First-principles data

| formula | symmetry | case | theory | remark | result | lab value |
|---|---|---|---|---|---|---|
| BaPb2O3 | C2/c | - | r2SCAN meta-GGA | - | average volume per atom 21.8 Å3/atom | - |
| LiNbRhIn | F-43m, cubic | - | mBJ | - | m_e* 0.27 m_e | - |
| CoNi3Ga4Ge4 | I-42m, tetragonal | -3.6% uniaxial strain along [110] | PET-OMat-S (machine-learned potential) | without LO-TO splitting | top zone-centre optical mode 262 cm-1 | - |
| InAl4P3As2 | Imm2 | - | rSCAN | doubtful | m_e* 0.33 m_e | - |
| Sr4ZnTl | P4/mmm, tetragonal | - | r2SCAN meta-GGA | without LO-TO splitting | top zone-centre optical mode 110 cm-1 | - |
| hexagonal Na3P | P63/mmc | - | HSE06 hybrid DFT | - | average volume per atom 23.0 Å3/atom | volume 23.32 Å³/atom (165 K, diffraction) |
| ScInN2 | R-3m | at 5 GPa | r2SCAN meta-GGA | - | volume change -2.352 % | - |
| ordered Sn0.5Ge2.5Pb | Cmm2, orthorhombic | - | HSE03 | - | theoretical VBM–CBM gap 0.00 eV | - |
| ZrTa2C2 | Immm | - | HSE06 hybrid DFT | - | theoretical VBM–CBM gap 0.00 eV | - |
| MgMnPt2 | Cmmm, orthorhombic | - | r2SCAN meta-GGA | - | ρ 12.78 g cm⁻³; average nearest-neighbor distance ⟨d_NN⟩ 2.707 angstrom; mean Mn–neighbor distance (12 nearest neighbors) 2.783 angstrom | - |
| CoIrGe2 | Pmn21 | +1% uniaxial strain along [010] | r2SCAN meta-GGA | without LO-TO splitting | top zone-centre optical mode 285 cm-1 | - |
| BaLa2Se3 | P-3m1, trigonal | - | OFR2 | - | N(E) within ~0.2 eV of E_F 0.456 states/eV per atom | - |
| In2Ga2SSe3 | Pm, monoclinic | - | r2SCAN+D3(BJ) | - | a 6.664 angstrom; unit-cell edge length b 3.818 angstrom; c-axis lattice parameter 8.521 angstrom; ρ 5.057 g cm⁻³; average nearest-neighbor distance ⟨d_NN⟩ 2.459 angstrom; β angle of the conventional unit cell 104.9 deg | - |
| GaAl2N2As | P21, monoclinic | - | DFT-LDA | - | formation enthalpy -0.89 eV atom⁻¹ | - |
| rock-salt baria | - | +1.6% uniaxial strain along [001] | SevenNet-0 (machine-learned potential) | - | energy difference ΔE with respect to the unstrained lattice 1.350 meV per atom; uniaxial normal stress (compression negative) 1.198 GPa | - |
| VMo3 | Fm-3m, cubic | - | PBEsol+SOC | - | formation enthalpy -0.10 eV atom⁻¹ | - |